DFT results

| Formula | Space group | System | Method | Remark | Result | measured |
|---|---|---|---|---|---|---|
| Ba2Pt3Zn6 | P-62m | - | hybrid DFT (HSE06) | - | DOS near EF (about ±0.4 eV) 0.332 states/eV per atom | - |
| Ti3Ir2Zn3 | P-62m | - | HSEsol | - | DOS near EF (about ±0.4 eV) 0.481 states/eV per atom | - |
| RbMgIrCl6 | P312 | neutral F interstitial, 27-atom cell, from the pure elements | r2SCAN+rVV10 | - | energy of formation -1.46 eV | - |
| (110) anatase HfO2 surface | I4_1/amd | t_film = 5.6 Å | HSE06@PBE | - | E_vac − E_CBM 2.42 eV | HfO2 (phase not stated): electron affinity 2.7 eV |
| AgAlTe2 | I-42d | Ni_Ag center, 1 in every 8 substituted | hybrid DFT (HSE06) | - | calculated largest energy gap near the Fermi level 2.095 eV; calculated gap between the highest occupied and lowest unoccupied levels 2.095 eV; cell spin magnetic moment 1 μ_B; maximum local spin moment 0.953 μ_B | undoped AgAlTe2 (I-42d): band gap 2.3 eV |
| (11-20) KMnVF6 surface | P312 | t_film = 5.5 Å | hybrid DFT (HSE06) | - | calculated bandgap energy 4.21 eV | - |
| MnCrF5 | C2/c | Al_Mn center, 1 in every 4 substituted | r2SCAN+rVV10 | doubtful: it includes the strain energy of another functional's geometry | energy of substitution -1.43 eV | - |
| (100) YSeF surface | P4/nmm | t_film = 11.5 Å | DFT-PBEsol | - | calculated min. direct gap 1.415 eV | - |
| (11-20) MgScPd4Sn2 surface | R-3m | t_film = 6.8 Å | DFT (r2SCAN) | - | mean nearest-neighbour (NN) spacing 2.723 Å; distance between the top and bottom atomic planes of the slab 4.832 Å; smallest interatomic separation 2.653 Å | - |
| LaYSc2O8 | Cm | - | DFT-PBEsol | doubtful: two programs disagree under PBEsol | orientationally averaged effective hole mass (harmonic average) 2.177 mₑ | - |
| Nb5Ru3 | Cmmm | - | DFT-PBEsol | - | formation enthalpy -0.23 eV per atom | - |
| (11-20) Ca3N2 surface | P-3m1 | t_film = 5.8 Å | r2SCAN+rVV10 | - | ionization potential (IP) 3.02 eV | - |
| HfFeB4 | Cmmm | (010) surface, 9.0 Å film | WC | doubtful: it includes the strain energy of another functional's geometry | surface energy 3.26 J/m² | - |
| HfTiNi2Si2 | P-4m2 | - | MACE-MPA-0 (machine-learned potential) | - | atomic volume 15.2 Å^3/atom | - |
| (001) Fe3Co4 surface | I4/mmm | t_film = 9.8 Å | AM05 | - | WF 3.72 eV | - |
| AgHg2InSe4 | I-42m | neutral H interstitial, 32-atom cell, from the pure elements | DFT-PBEsol | - | energy of formation 0.99 eV | - |
| (0001) MgNiO3 surface | R-3 | t_film = 9.0 Å | r2SCAN+rVV10 | - | surface energy 1.10 J/m² | - |
| NiSi | Pmmn | Sn_Si center, 1 in every 16 substituted | DFT (LDA) | doubtful: the cells may differ in a second way, such as a distortion that only some of them made, so their differences needn't come from the stated change | DOS near EF (about ±0.4 eV) 0.318 states/eV per atom | - |
| (10-11) Pd3Sn4 surface | R-3m | t_film = 3.7 Å | DFT (r2SCAN) | - | WF 4.33 eV | - |
| (100) Pd7InSb2 surface | I4/mmm | t_film = 8.0 Å | DFT-PBEsol | - | surface energy 1.27 J/m² | - |
| CaMg5La4 | P4/mmm | - | DFT-PBEsol | - | min. optical phonon freq. at Γ (imag. as negative) 44.75 1/cm | - |
| SrCaY4O8 | F-43m | - | DFT-PBEsol | - | longitudinal acoustic velocity (polycrystalline average) 6.242 km/s; transverse wave speed cT in a polycrystalline solid 3.112 km/s; Debye temperature (elastic) 413.3 K | - |
| MnSe | P63/mmc | - | PBEsol+SOC | not the ground state | DOS near EF (about ±0.4 eV) 0.804 states/eV per atom; maximum local spin moment 3.586 μ_B; largest magnitude of the atomic orbital moment μL 0.032 μ_B | - |
| NbIr | Pmma | Cu_Nb center (site 2 of 2), 1 in every 12 substituted | AM05 | - | DOS near EF (about ±0.4 eV) 0.786 states/eV per atom | - |
| Nb2Ga3Al3 | P-4m2 | - | DFT (r2SCAN) | - | a-axis lattice constant 3.804 Å; lattice constant c 8.589 Å | - |
| Nb2FeB2 | P4/mbm | V_Nb^{×} center, cell size N_atoms = 30 | DFT-PBEsol | - | mean outward displacement of first-shell atoms from the defect site -0.050 Å; maximum host-atom displacement Δr_max 0.060 Å | - |
| NaGeSbO5 | C2/c | Sn_Ge center, 1 in every 6 substituted | r2SCAN+D3(BJ) | - | energy of substitution 1.21 eV | - |
| TaIrO4 | C2/m | neutral Ir-on-Ta antisite, 48-atom cell | TM | doubtful: the moment doesn't fit the electron count, so bands are partly filled on this k-mesh | cell spin magnetic moment 0.672 μ_B; maximum local spin moment 0.232 μ_B | - |
| Ca6AuZn5 | Cmmm | - | hybrid DFT (HSE06) | doubtful: it includes the strain energy of another functional's geometry | formation enthalpy -0.27 eV per atom | - |
| (100) Rh3GeBi2 surface | Cmc2_1 | t_film = 11.6 Å | HISS | - | WF 4.55 eV | - |
| YNi2CuGa4 | R-3m | - | DFT (LDA) | doubtful: it includes the strain energy of another functional's geometry | formation enthalpy -0.43 eV per atom | - |
| TiVO3 | R-3 | - | DFT (r2SCAN) | - | a-axis lattice constant 5.053 Å; lattice constant c 13.96 Å | - |